First-principles data

crystal & symmetry & theory & compression modulus [GPa] & observed \\
\hline
AlInZnS4 & I-4, No. 82 & HSE & 42 & - \\
PtSrO3 & Cmcm, No. 63 & GGA-PBEsol & 160 & - \\
In2ScLa5N2 & I4/mmm, No. 139 & HSE & 75 & - \\
Ba2Pt2RhAuB4 & C222 & GGA-PBEsol & 90 & - \\
Al2Ga2N3P & Cmm2, No. 35 & PET-OMat-S (machine-learned potential) & 136 & - \\
Nb3TiB4 & Cm, No. 8 & SevenNet-l3i5 (machine-learned potential) & 231 & - \\
CsKSeF6 & P312 & PET-MAD-S 1.6+D3(BJ) (machine-learned potential) & 16 & - \\
chalcopyrite GaCuS2 & I-42d, No. 122 & GGA-PBEsol & 87 & bulk modulus = 97 GPa \\